Computed values

ScAu2 (I4/mmm) was studied in rev-vdW-DF2, where its volume equals 18.3 Å^3/atom.

tetraindium triselenide (Pnnm) was studied in rev-vdW-DF2, where its ΔE_f equals -0.43 eV atom⁻¹.

Within optB88-vdW, B20 iron germanide (P213) is found to have a local spin moment on Fe of 1.14 μ_B. When FeGe (P213) is measured, the ordered moment is 1 μB (for Fe).

spinel magnesium chromite was studied in RPBE, where its lattice parameter a equals 8.469 angstrom. Measurements on it find a = 8.319 Å (cubic spinel, powder, 300 K, X-ray diffraction).

zinc-blende boron phosphide was studied in optB86b-vdW, where its calculated band gap E_g equals 1.28 eV. In the lab, it shows a band gap of 2.0 eV (adamantine, 300 K).

Within PBE, yttrium tetraboride (P4/mbm) is found to have a lattice parameter a of 7.103 angstrom and a unit cell dimension c of 4.021 angstrom. Experimentally, it has a = 7.12, c = 4.04 Å (UB4 type).

Within rVV10, uranium trialuminide (Pm-3m) (remark: in its own antiferromagnetic order) is found to have a total magnetic moment per atom of 0.00 μB/atom.

Within vdW-DF2, La2Ti2O7 (P21) is found to have a ΔE_f of -3.69 eV atom⁻¹.

Within AM05, calcite CaCO3 (R-3c) is found to have a modulus of elasticity in shear (isotropic) of 32.4 GPa, an aggregate Young's modulus of 85.0 GPa, a Poisson's ratio of a randomly oriented polycrystal of 0.313, an elastic stiffness coefficient c11 of 149 GPa, an elastic stiffness coefficient c12 of 58.3 GPa and an elastic stiffness coefficient c13 of 53.4 GPa. Experimentally, it has a shear modulus of 31.8 GPa, a Young's modulus of 84 GPa (calcite, polycrystal, quasi-isotropic average), a Poisson's ratio of 0.32 (calcite), a C11 of 144.5 GPa (calcite, single crystal, 298 K), a C12 of 53.9 GPa (calcite) and a C13 of 53.4 GPa (calcite, single crystal, 298 K).

Within HSEsol, Mn2Al3Si3O11(OH)3 (P21/m) is found to have a calculated smallest direct gap of 5.08 eV.

ThCr2Si2-type LaPd2As2 was studied in HSE06, where its lattice parameter a equals 4.352 angstrom and its unit cell dimension c equals 10.249 angstrom.

Within r2SCAN+rVV10, scheelite LLF is found to have a ΔE_f of -4.05 eV atom⁻¹.

zinc-blende InSb (F-43m) was studied in rVV10, where its ν_TO(Γ) equals 164 cm^-1. Measurements on it find a zone-centre TO phonon of 22.3 meV (zincblende).

strontium metatantalate (Pnma) was studied in BLYP, where its calculated smallest direct gap equals 3.26 eV. Experiment gives it a band gap of 4.4 eV (orthorhombic).

Within r2SCAN+D3, C15 ZrCr2 (Fd-3m) (remark: in the listed cell's axes, as a mean over any domains of the calculated I4_1/amd structure) is found to have an elastic stiffness coefficient c11 of 152 GPa, an elastic stiffness coefficient c12 of 33.6 GPa, an elastic stiffness coefficient c13 of 33.6 GPa, an elastic stiffness coefficient c33 of 152 GPa, an elastic stiffness coefficient c44 of 60.1 GPa and an elastic stiffness coefficient c66 of 60.1 GPa.

Within optB88-vdW, tetragonal lanthanum oxychloride is found to have a ΔE_f of -3.49 eV atom⁻¹. In experiments on it, the formation enthalpy is -1018.8 kJ/mol (tetragonal, 298 K).